WMoO6 in Cmm2 by DFT-PBEsol → formation energy per atom -2.11 eV atom⁻¹
hexagonal NbWS$_{2}$Te$_{2}$ in P-6m2 by r²SCAN+rVV10 → formation energy per atom -0.60 eV atom⁻¹
monoclinic In$_{3}$GaAl$_{2}$As$_{6}$ in Pm by r²SCAN+D3(BJ) (remark: doubtful: it includes the strain energy of another functional's geometry) → formation energy per atom -0.43 eV atom⁻¹
orthorhombic W$_{2}$MoSi$_{6}$ in C222 by DFT-PBEsol (remark: doubtful: it includes the strain energy of another functional's geometry) → formation energy per atom -0.44 eV atom⁻¹
cubic Li$_{2}$PdGa in F-43m by PET-MAD-S 1.6 (machine-learned potential) → formation energy per atom -0.55 eV atom⁻¹
CaAgGaSb2 in P3m1 by DFT-PBEsol → formation energy per atom -0.35 eV atom⁻¹
SnPbGe2Bi4Te10 in P1 by DFT-PBEsol → formation energy per atom -0.16 eV atom⁻¹
ScNbPS2 in R3m by DFT-PBE (remark: doubtful: it includes the strain energy of another functional's geometry) → formation energy per atom -1.25 eV atom⁻¹
rhombohedral Y$_{2}$Ni$_{2}$BiSb in R3m by DFT-PBE → formation energy per atom -0.80 eV atom⁻¹
Hf4S5Se2Te in Cm by DFT (r2SCAN) (remark: doubtful: it includes the strain energy of another functional's geometry) → formation energy per atom -1.64 eV atom⁻¹
orthorhombic CoNiAsP in Pmm2 by DFT-PBEsol → formation energy per atom -0.41 eV atom⁻¹
Sn2GeSi in R3m by DFT (r2SCAN) (remark: doubtful: it includes the strain energy of another functional's geometry) → formation energy per atom 0.09 eV atom⁻¹
low quartz (SiO$_{2}$) by MACE-MPA-0 (machine-learned potential) → formation energy per atom -2.97 eV atom⁻¹ [experiment: formation enthalpy -910.94 kJ/mol (alpha quartz)]
SnGe$_{3}$N$_{2}$Br$_{2}$, freestanding sheet by SCAN (remark: doubtful: it includes the strain energy of another functional's geometry) → formation energy per atom -0.07 eV atom⁻¹
monoclinic PtRhTe$_{4}$ in C2/m by PBE+D3(BJ) → formation energy per atom -0.42 eV atom⁻¹
hexagonal Y$_{2}$O$_{3}$ in P-3m1 by DFT-PBEsol (remark: doubtful: it includes the strain energy of another functional's geometry) → formation energy per atom -3.63 eV atom⁻¹ [experiment: Y2O3 (Ia-3): formation enthalpy -1905.3 kJ/mol (298 K)]
rhombohedral ZnSiN$_{2}$ in R-3m by DFT-PBE (remark: doubtful: it includes the strain energy of another functional's geometry) → formation energy per atom -0.31 eV atom⁻¹
monoclinic YLu$_{3}$O$_{3}$S$_{3}$ in Pm by DFT (r2SCAN) (remark: doubtful: it includes the strain energy of another functional's geometry) → formation energy per atom -3.05 eV atom⁻¹
LiScS2 in R-3m by DFT-PBE → formation energy per atom -1.80 eV atom⁻¹
rhombohedral YSc$_{3}$O$_{6}$ in R3 by DFT-PBEsol (remark: doubtful: it includes the strain energy of another functional's geometry) → formation energy per atom -3.60 eV atom⁻¹
monoclinic Ni$_{3}$Au$_{2}$Ag$_{3}$Sn$_{4}$ in P2/m by BLYP → formation energy per atom 0.14 eV atom⁻¹
orthorhombic Ta$_{3}$WMo$_{2}$ in Amm2 by DFT-PBEsol → formation energy per atom -0.09 eV atom⁻¹
CuPt-ordered InAlP$_{2}$ in R3m by PBE+D3(BJ) (remark: doubtful: it includes the strain energy of another functional's geometry) → formation energy per atom -0.37 eV atom⁻¹
monoclinic SnGe$_{2}$O$_{6}$ in C2/c by SevenNet-l3i5 (machine-learned potential) → formation energy per atom -1.59 eV atom⁻¹
cubic ZrAl$_{3}$ by DFT-PBEsol → formation energy per atom -0.48 eV atom⁻¹ [experiment: ZrAl3 (I4/mmm): formation enthalpy -196 kJ/mol (Knudsen effusion)]
orthorhombic ZnGeN$_{2}$ in Pna2$_{1}$ by DFT-PBEsol → formation energy per atom -0.33 eV atom⁻¹
cubic La$_{3}$YAl$_{4}$O$_{12}$ in Im-3m by SevenNet-0+D3(BJ) (machine-learned potential) → formation energy per atom -3.43 eV atom⁻¹
PdNiSi2 in Pmn21 by WC (remark: doubtful: it includes the strain energy of another functional's geometry) → formation energy per atom -0.51 eV atom⁻¹
orthorhombic Bi$_{2}$O$_{2}$BrCl in Imma, freestanding sheet, 1L nanosheet by r²SCAN+D3(BJ) → formation energy per atom -1.38 eV atom⁻¹
monoclinic Mg$_{2}$CdZnO$_{4}$ in C2/m by DFT-PBE (remark: doubtful: it includes the strain energy of another functional's geometry) → formation energy per atom -1.86 eV atom⁻¹
monoclinic CdHgZn$_{2}$Se$_{4}$ in Pm by MACE-MPA-0+D3(BJ) (machine-learned potential) → formation energy per atom -0.51 eV atom⁻¹
GeP in C2/m, sheet, 1 layer by PET-OMAD-S+D3(BJ) (machine-learned potential) → formation energy per atom 0.13 eV atom⁻¹